- SrY5S6 (C2/m): r²SCAN modulus of rigidity 49.5 GPa, Young's modulus of elasticity 126 GPa, transverse contraction ratio 0.27, density ρ 4.58 g/cm^3, bulk modulus 90.7 GPa, universal anisotropy index (5G_V/GR + KV/KR − 6) 1.8
- Ti4MnCo (P4/mmm): r²SCAN modulus of rigidity 62.1 GPa, Young's modulus of elasticity 157 GPa, transverse contraction ratio 0.26, density ρ 5.50 g/cm^3, bulk modulus 109 GPa, universal anisotropy index (5G_V/GR + KV/KR − 6) 0.84
- Mo3Ni2N (P4132): r²SCAN modulus of rigidity 152 GPa, Young's modulus of elasticity 390 GPa, transverse contraction ratio 0.28, density ρ 9.65 g/cm^3, bulk modulus 295 GPa, universal anisotropy index (5G_V/GR + KV/KR − 6) 0.11; vs lab value: bulk modulus = 330 GPa (powder, X-ray diffraction in a diamond anvil cell)
- YNi4Ag (F-43m): r²SCAN modulus of rigidity 69.7 GPa, Young's modulus of elasticity 181 GPa, transverse contraction ratio 0.30, density ρ 8.62 g/cm^3, bulk modulus 150 GPa, universal anisotropy index (5G_V/GR + KV/KR − 6) 0.05
- SiTeS (P21/c): r2SCAN+rVV10 modulus of rigidity 6.9 GPa, Young's modulus of elasticity 17.8 GPa, transverse contraction ratio 0.29, density ρ 3.57 g/cm^3, bulk modulus 13.8 GPa, universal anisotropy index (5G_V/GR + KV/KR − 6) 12
- HfMn4Al (F-43m): r²SCAN modulus of rigidity 74.8 GPa, Young's modulus of elasticity 173 GPa, transverse contraction ratio 0.16, density ρ 8.20 g/cm^3, bulk modulus 83.5 GPa, universal anisotropy index (5G_V/GR + KV/KR − 6) 0.12
- LaY2Pt9 (R-3m): r²SCAN modulus of rigidity 63.1 GPa, Young's modulus of elasticity 170 GPa, transverse contraction ratio 0.35, density ρ 15.4 g/cm^3, bulk modulus 185 GPa, universal anisotropy index (5G_V/GR + KV/KR − 6) 0.49
- Fe3CoB4 (Pm): r²SCAN modulus of rigidity 159 GPa, Young's modulus of elasticity 391 GPa, transverse contraction ratio 0.23, density ρ 7.03 g/cm^3, bulk modulus 236 GPa, universal anisotropy index (5G_V/GR + KV/KR − 6) 0.24
- TiRuTe (F-43m): r²SCAN modulus of rigidity 59.5 GPa, Young's modulus of elasticity 159 GPa, transverse contraction ratio 0.33, density ρ 8.08 g/cm^3, bulk modulus 158 GPa, universal anisotropy index (5G_V/GR + KV/KR − 6) 0.01
- AuSb2H4F16 (P-1): r2SCAN+rVV10 modulus of rigidity 9.8 GPa, Young's modulus of elasticity 25.5 GPa, transverse contraction ratio 0.30, density ρ 4.53 g/cm^3, bulk modulus 20.0 GPa, universal anisotropy index (5G_V/GR + KV/KR − 6) 1.7
- V6SnAs (Pm-3): r²SCAN modulus of rigidity 90.2 GPa, Young's modulus of elasticity 233 GPa, transverse contraction ratio 0.29, density ρ 7.39 g/cm^3, bulk modulus 189 GPa, universal anisotropy index (5G_V/GR + KV/KR − 6) 0.40
- BaZr(PO4)2 (P-3): r²SCAN modulus of rigidity 33.7 GPa, Young's modulus of elasticity 77.3 GPa, transverse contraction ratio 0.15, density ρ 3.96 g/cm^3, bulk modulus 34.7 GPa, universal anisotropy index (5G_V/GR + KV/KR − 6) 1.0
- Ba2In3Sn (Cm): r²SCAN modulus of rigidity 18.0 GPa, Young's modulus of elasticity 45.7 GPa, transverse contraction ratio 0.27, density ρ 6.13 g/cm^3, bulk modulus 31.5 GPa, universal anisotropy index (5G_V/GR + KV/KR − 6) 1.7
- La2NiPdCu (P21/m): r²SCAN modulus of rigidity 15.2 GPa, Young's modulus of elasticity 41.7 GPa, transverse contraction ratio 0.37, density ρ 7.70 g/cm^3, bulk modulus 52.7 GPa, universal anisotropy index (5G_V/GR + KV/KR − 6) 2.0
- NbMnFe4 (F-43m): r²SCAN modulus of rigidity 100 GPa, Young's modulus of elasticity 249 GPa, transverse contraction ratio 0.24, density ρ 7.81 g/cm^3, bulk modulus 161 GPa, universal anisotropy index (5G_V/GR + KV/KR − 6) 0.04
- Y3MnS6 (Cmc21): r²SCAN modulus of rigidity 23.6 GPa, Young's modulus of elasticity 63.3 GPa, transverse contraction ratio 0.34, density ρ 3.73 g/cm^3, bulk modulus 67.4 GPa, universal anisotropy index (5G_V/GR + KV/KR − 6) 1.4
- LaNiAl4Ge2 (R-3m): r²SCAN modulus of rigidity 58.7 GPa, Young's modulus of elasticity 145 GPa, transverse contraction ratio 0.23, density ρ 4.80 g/cm^3, bulk modulus 90.1 GPa, universal anisotropy index (5G_V/GR + KV/KR − 6) 0.28
- Pd3Se2 (R32): r²SCAN modulus of rigidity 33.1 GPa, Young's modulus of elasticity 89.1 GPa, transverse contraction ratio 0.35, density ρ 8.38 g/cm^3, bulk modulus 97.5 GPa, universal anisotropy index (5G_V/GR + KV/KR − 6) 0.64
- SrCa2As2 (P-3m1): r2SCAN+rVV10 modulus of rigidity 23.6 GPa, Young's modulus of elasticity 59.6 GPa, transverse contraction ratio 0.26, density ρ 3.49 g/cm^3, bulk modulus 40.0 GPa, universal anisotropy index (5G_V/GR + KV/KR − 6) 0.78
- CaB4O7 (Pmn21): r²SCAN modulus of rigidity 124 GPa, Young's modulus of elasticity 288 GPa, transverse contraction ratio 0.17, density ρ 3.35 g/cm^3, bulk modulus 144 GPa, universal anisotropy index (5G_V/GR + KV/KR − 6) 0.13
- La3RhIr (C2/m): r²SCAN modulus of rigidity 17.6 GPa, Young's modulus of elasticity 47.7 GPa, transverse contraction ratio 0.36, density ρ 7.88 g/cm^3, bulk modulus 55.2 GPa, universal anisotropy index (5G_V/GR + KV/KR − 6) 0.36
- Ir2Zn (Cm): r²SCAN modulus of rigidity 118 GPa, Young's modulus of elasticity 310 GPa, transverse contraction ratio 0.31, density ρ 17.8 g/cm^3, bulk modulus 273 GPa, universal anisotropy index (5G_V/GR + KV/KR − 6) 0.28
- Mg2NiZn2 (C2/c): r²SCAN modulus of rigidity 29.1 GPa, Young's modulus of elasticity 77.1 GPa, transverse contraction ratio 0.32, density ρ 5.01 g/cm^3, bulk modulus 72.1 GPa, universal anisotropy index (5G_V/GR + KV/KR − 6) 1.3
- HfTi2C3 (Immm): r²SCAN modulus of rigidity 187 GPa, Young's modulus of elasticity 450 GPa, transverse contraction ratio 0.20, density ρ 7.83 g/cm^3, bulk modulus 252 GPa, universal anisotropy index (5G_V/GR + KV/KR − 6) 0.01
- Sc4Pd3Ag (P4/mmm): r²SCAN modulus of rigidity 40.2 GPa, Young's modulus of elasticity 108 GPa, transverse contraction ratio 0.34, density ρ 6.86 g/cm^3, bulk modulus 112 GPa, universal anisotropy index (5G_V/GR + KV/KR − 6) 0.05
- CuZnCr4Se8 (F-43m): r²SCAN modulus of rigidity 29.1 GPa, Young's modulus of elasticity 77.7 GPa, transverse contraction ratio 0.34, density ρ 5.62 g/cm^3, bulk modulus 78.7 GPa, universal anisotropy index (5G_V/GR + KV/KR − 6) 0.02
- Rb2NaGaSb2 (Ibam): r2SCAN+rVV10 modulus of rigidity 11.3 GPa, Young's modulus of elasticity 28.6 GPa, transverse contraction ratio 0.27, density ρ 4.12 g/cm^3, bulk modulus 20.3 GPa, universal anisotropy index (5G_V/GR + KV/KR − 6) 0.70
- Mo6AlGe (Pm-3): r²SCAN modulus of rigidity 133 GPa, Young's modulus of elasticity 337 GPa, transverse contraction ratio 0.27, density ρ 9.30 g/cm^3, bulk modulus 244 GPa, universal anisotropy index (5G_V/GR + KV/KR − 6) 0.17
- Pd5Si3 (C2/c): r²SCAN modulus of rigidity 46.4 GPa, Young's modulus of elasticity 128 GPa, transverse contraction ratio 0.38, density ρ 8.86 g/cm^3, bulk modulus 172 GPa, universal anisotropy index (5G_V/GR + KV/KR − 6) 0.37
- MnPd2Pt9 (P4/mmm): r²SCAN modulus of rigidity 71.5 GPa, Young's modulus of elasticity 195 GPa, transverse contraction ratio 0.37, density ρ 18.5 g/cm^3, bulk modulus 241 GPa, universal anisotropy index (5G_V/GR + KV/KR − 6) 0.59
- La3CoIn (P63/mmc): r²SCAN modulus of rigidity 21.3 GPa, Young's modulus of elasticity 54.7 GPa, transverse contraction ratio 0.29, density ρ 6.88 g/cm^3, bulk modulus 42.5 GPa, universal anisotropy index (5G_V/GR + KV/KR − 6) 0.14
- CaPd3Cu2 (P6/mmm): r²SCAN modulus of rigidity 52.9 GPa, Young's modulus of elasticity 139 GPa, transverse contraction ratio 0.31, density ρ 8.01 g/cm^3, bulk modulus 120 GPa, universal anisotropy index (5G_V/GR + KV/KR − 6) 0.06